| formula | space group | case | measured | theory | remark | result |
|---|---|---|---|---|---|---|
| L12 Fe3Ga | Pm-3m, No. 221 | Pb-for-Ga substitution (PbGa), 1 in 8 | - | r²SCAN | - | substitution energy E_sub 2.27 eV |
| Co1 Fe2(11-20) surface | P-6m2, No. 187 | 6.1 Å film | - | PBEsol | doubtful | average distance from each atom to its closest neighbor 2.340 Å; z_max − z_min of the slab's atomic positions 5.132 Å; shortest interatomic distance 2.315 Å |
| D022 VPt3 | - | Ni-for-Pt substitution (Ni_Pt) (site 1 of 2), 1 in 24 | - | SevenNet-0 (machine-learned potential) | - | substitution energy E_sub 0.19 eV |
| Mo1 Re1 S4 | - | neutral Mo-on-Re antisite (MoRe) (site 2 of 2) in a sheet, 36-atom cell | - | TASK | doubtful: a missing or small moment may come from starting with too little spin, or none | vacuum work function 4.44 eV |
| Al2 Pd9 Ti1 | P4/mmm, No. 123 | Pt-for-Pd substitution (PtPd) (site 3 of 4), 1 in 36 | - | r²SCAN | - | substitution energy E_sub -0.16 eV |
| Cu2 O3 Sr1 | Cmmm, No. 65 | Ru-for-Cu substitution (RuCu), 1 in 12 | - | PBEsol | doubtful: two programs disagree under PBEsol | near-Fermi-level density of states (DOS, window half-width ≈ 0.4 eV) 0.320 states/eV per atom; total magnetic moment per cell 2.993 Bohr magnetons; largest local magnetic moment (spin contribution) 1.642 Bohr magnetons |
| Al1 Pt2 Sc3 | C2/m, No. 12 | Ga-for-Al substitution (GaAl), 1 in 6 | - | HSE06 | - | substitution energy E_sub -0.23 eV |
| Cs4 O4 Ru1(001) surface | I4/m, No. 87 | 8.8 Å film | - | r²SCAN | not the ground state | largest local magnetic moment (spin contribution) 1.184 Bohr magnetons |
| Al1 As3 Ga4 In1 N3 | P3, No. 143 | - | - | PBEsol | - | calculated band gap Eg 0.00 eV |
| Mo1 Rh2 Zn1(110) surface | P4/mmm, No. 123 | 3.9 Å film | - | TM | - | vacuum work function 4.71 eV |
| S2 Se2 Sn1 V1 | Pm, No. 6 | - | - | rev-vdW-DF2 | - | calculated band gap Eg 0.00 eV |
| Au1 La1 S2(010) surface | C2/m, No. 12 | 4.6 Å film | - | PBEsol+D3(BJ) | - | CBM depth below vacuum 3.19 eV |
| orthorhombic GeS | Pnma | sheet, 4 layers | GeS (orthorhombic (GeS-type, Pnma)): ionisation energy 5.7 eV (photoemission) | rev-vdW-DF2 | - | E_vac − E_VBM 5.08 eV |
| Bi2Pd | Fm-3m | (110) surface, 11.9 Å film | - | r²SCAN | - | vacuum work function 4.20 eV |
| Al5 In1 P3 Sb3 | P3m1, No. 156 | Cd-for-In substitution (CdIn), 1 in 4 | - | r2SCAN+rVV10 | - | substitution energy E_sub 0.03 eV |
| χ-WCo3 | - | Bi-for-Co substitution (BiCo), 1 in 18 | - | r²SCAN | - | a-axis lattice constant 5.142 Å; c 4.195 Å; average bond length at the dopant site (12 nearest neighbors) 2.678 Å; volumetric strain based on volume per atom 5.221 % |